First-principles data

| Formula | Symmetry | Case | experimental value | Functional | Remark | Result |
|---|---|---|---|---|---|---|
| tetragonal ordered LiCl₀.₈Br₀.₂ | I4/mmm, No. 139 | - | LiCl0.8Br0.2 (alloy, Fm-3m): highest zone-centre phonon = 189 cm⁻¹ (film, 295 K, far-infrared transmission minimum) | PET-OMAD-S (machine-learned potential) | without LO-TO splitting | highest phonon wavenumber at q = 0 (without LO–TO splitting) 374 cm-1 |
| monoclinic ordered In₀.₇₅Ga₀.₁₂₅Al₀.₁₂₅N | Pm, No. 6 | - | - | SevenNet-l3i5+D3(BJ) (machine-learned potential) | - | Hill-averaged shear modulus GH 56.09 GPa; Young's modulus E in the Hill approximation 148.5 GPa; VRH Poisson's ratio 0.324; empirical Vickers hardness estimate 8.470 GPa; speed of sound (longitudinal, polycrystalline) 5.798 km/s; speed of sound (shear waves, polycrystal) 2.959 km/s |
| rhombohedral YSc₄N₅ | R3̄m, No. 166 | - | - | PBEsol | - | lowest zone-centre optic mode frequency (negative when imaginary) 115.8 cm-1 |
| tetragonal ZrVN₂ | P4/mmm, No. 123 | - | - | PET-OMat-S (machine-learned potential) | - | Hill-averaged shear modulus GH 135.2 GPa; Young's modulus E in the Hill approximation 341.6 GPa; elastic modulus C11 410.6 GPa; elastic modulus C12 202.0 GPa; elastic modulus C13 105.9 GPa; elastic modulus C33 515.0 GPa |
| tetragonal Sc₂GaN₃ | I4/mmm, No. 139 | - | - | PBEsol | without LO-TO splitting | highest phonon wavenumber at q = 0 (without LO–TO splitting) 647 cm-1 |
| wurtzite InP | P63mc | +3% uniaxial strain along [0001] | unstrained InP (F-43m): volume = 25.27 Å³/atom (diffraction) | PET-OMat-S (machine-learned potential) | - | volume 27 A^3/atom |
| trigonal ScGe₂SbTe₅ | P3m1, No. 156 | uniaxially strained by +1.6% along [11̄00], zero transverse strain | - | rev-vdW-DF2 | - | elastic strain energy 1.731 meV/atom; uniaxial stress (+ tensile, − compressive) 1.231 GPa |
| lepidocrocite (HFeO₂) | Cmcm, No. 63 | at 2.5 GPa | - | LAK | not the ground state | magnetic moment 1.2 μB/atom |
| wurtzite CdS | - | - | band gap = 2.4 eV (bulk) | PBE+D3(BJ) | - | computed minimum vertical band gap 1.191 eV |
| C15 ScNi₂ | - | (001) biaxial strain, ε = +1% | unstrained ScNi2 (Fd-3m): volume = 13.84 Å³/atom (diffraction) | PET-OMAD-S (machine-learned potential) | - | volume 13 A^3/atom |
| Sn4S2SeTe | C2/m | - | - | r2SCAN | - | mean distance between the tin site and the 6 closest atoms 3.005 angstrom |
| tetragonal Fe₂CoAl | P4/mmm, No. 123 | - | - | EAM (force field) | doubtful: it relaxed to a cell whose proportions differ from the given one's by over 8% | volume 12 A^3/atom |